Calculated properties

tantalum diselenide (space group #64), two-dimensional crystal, number of layers: 3 by rev-vdW-DF2 -> vacuum work function 5.66 eV; vs lab value: TaSe2 (P63/mmc): work function 5.5 eV (film, 4 layers, in-situ ultraviolet photoemission)
As₂C₂MnTi₃ (space group #156), neutral Mn_{As} (next to 6 Ti), 32-atom supercell by PBEsol+DMFT -> maximum PM-phase persistent d-shell moment 3.601 μ_B, max. instantaneous d moment 3.731 μ_B